First-principles data

| Formula | Symmetry | System | Theory | Remark | Result | experiment |
|---|---|---|---|---|---|---|
| YMn4As12 | Im-3 | - | DFT-PBE | - | volume 17.9 Å³/atom | - |
| Tl2RbBiI6 | Fm-3m | - | DFT-PBEsol | doubtful | hole mass (harmonic mean over directions) 1.389 m_e | - |
| orthorhombic IrNiGe | Amm2 | - | DFT-PBEsol | - | volume 13.2 Å³/atom | - |
| wurtzite beryllium selenide | - | - | MACE-MPA-0+D3(BJ) (machine-learned potential) | - | formation energy -0.78 eV/atom | - |
| GeTe (germanium monotelluride) | - | two-dimensional structure | DFT-PBEsol | doubtful | mean electron effective mass 0.10 m_e | - |
| orthorhombic TiWO5 | Amm2 | - | DFT-PBE | - | density of states within about 0.2 eV of the Fermi level 0.089 states/eV per atom | - |
| rhombohedral Sc3Al2N5 | R-3m | (0001) biaxial strain, ε = +2.4% | DFT-PBEsol | - | energy relative to the unstrained cell 18.37 meV/atom; mean in-plane stress, positive in tension 12.00 GPa | - |
| monoclinic MnPS3 (manganese phosphorus trisulfide) | C2/m | - | LDA+U | - | largest spin moment on one atom 4.272 μB | ordered moment = 4.43 μB (monoclinic layered, antiferromagnetic, for Mn, neutron powder diffraction) |
| trigonal Te | P3121 | +3% shear strain between [1-100] and [0001] | PET-OMAD-S+D3(BJ) (machine-learned potential) | doubtful: it relaxed to a cell whose proportions differ from the given one's by over 8% | lowest optical phonon at the zone centre (negative if imaginary) 47.28 cm⁻¹ | - |
| orthorhombic HfV3Mn12 | Pmm2 | - | DFT-PBE | - | largest spin moment on one atom 2.230 μB | - |
| rhombohedral ScBi2FeO6 | R3 | - | DFT-PBE | - | volume 13.6 Å³/atom | - |
| tetragonal Zr2GeSiS2 | P-4m2 | (001) biaxial strain, ε = +0.8% | DFT-PBEsol | - | lowest optical phonon at the zone centre (negative if imaginary) 125.7 cm⁻¹ | - |
| monoclinic TiPtPd2Ge2 | P2/m | same cell size and shape as ZrPtPd2Ge2 | DFT-PBE | - | calculated band gap 0.00 eV | - |
| LiScO2 | P41212 | - | DFT-r2SCAN | - | elastic constant C13 57.49 GPa; elastic constant C33 126.4 GPa; elastic constant C44 31.68 GPa; Poisson's ratio (Hill average) 0.366 | - |
| fergusonite yttrium niobate | - | +0.75% uniaxial strain parallel to [001] | vdW-DF | doubtful: this method may have relaxed the cell to another structure than the given one | hole mass (harmonic mean over directions) 2.140 m_e; energy relative to the unstrained cell -0.002 meV/atom; uniaxial stress, positive in tension 0.196 GPa | - |
| wurtzite aluminum antimonide | - | - | LAK | - | bulk modulus 52 GPa | AlSb (4-coordinated, F-43m): bulk modulus = 57.3 GPa |
| B1 lead(II) telluride | - | - | DFT-r2SCAN | without LO-TO splitting | highest zone-center phonon frequency 30 cm-1 | highest zone-centre phonon = 31.7 cm⁻¹ (a transverse optical mode, at 300 K) |
| tetragonal SrZrO3 | I4/mcm | - | DFT-PBEsol | - | mean electron effective mass 0.65 m_e | - |
| WMoO6 | Amm2 | at 4.5 GPa | DFT-PBE | - | longest distance from O to its first shell of neighbours 1.896 Å; change in volume -3.424 % | - |
| hexagonal NbMoSe2S2 | P-6m2 | - | PBE+D3(BJ) | - | density 5.953 g/cm³; mean distance to the nearest neighbour 2.498 Å; lattice constant a 3.276 Å; lattice constant c 12.33 Å; mean distance from the Nb site to its 6 nearest neighbours 2.567 Å | - |
| cubic LiPb2O6I | Fm-3m | - | HSE06@PBE | - | calculated band gap 3.96 eV | - |
| Cs2SnBr6 | Fm-3m | on the lattice of Cs2SnCl6 | PBEsol+D3 | - | calculated smallest direct gap 0.469 eV | - |
| orthorhombic FeCo2Ni4Au | Pmm2 | same cell size and shape as FeCo2Ni4Cu | DFT-PBEsol | - | net magnetic moment 0.99 μB/atom | - |
| MoReTe4 | - | two-dimensional structure | DFT-PBE | - | mean distance to the nearest neighbour 2.707 Å; height between the outermost atoms 4.040 Å; lattice constant a 3.412 Å; lattice constant b 6.285 Å; mean distance from the Te site to its 3 nearest neighbours 2.752 Å | - |